Calculations on As1 Cu1 Ga2 S2 (I-4m2) with HSE yield a calculated energy gap of 1.20 eV.
When MgMn2O4 (I41/amd) is measured, the volume is 10.88 Å³/atom (diffraction). Calculations on spinel magnesium manganese(III) oxide (I41/amd) with r²SCAN yield a volume per atom of 10.8 Å3/atom.
With r²SCAN, we obtain for Mn1 Mo1 Pt6 (P4/mmm) a mass density of 18.09 g/cm3, a formation energy ΔE_cp relative to the most competing phases of 14 meV atom⁻¹, a crystal binding energy relative to isolated atoms of 5.77 eV/atom and a density of states at the Fermi energy of 0.54 per eV per atom.
Calculations on HgCdSeS (R3m) with r2SCAN+rVV10 yield a bulk modulus K of 57 GPa.
Calculations on the (42-1) surface of Fe6Ga (C2/m) with r²SCAN yield a work function of 3.78 eV.
With PBEsol against the same mixture relaxed again, we obtain for IrSb (P63/mmc) (compare: mixture) a PBEsol decomposition energy ΔE_decomp (compound minus competing-phase mixture) of 110 meV atom⁻¹.
With r²SCAN, we obtain for C1 Hf2 Tl1 (P63/mmc) a bulk modulus K of 138 GPa.
With r2SCAN+U, we obtain for popovite (Cu5O2(AsO4)2) a volume per atom of 11.9 Å3/atom.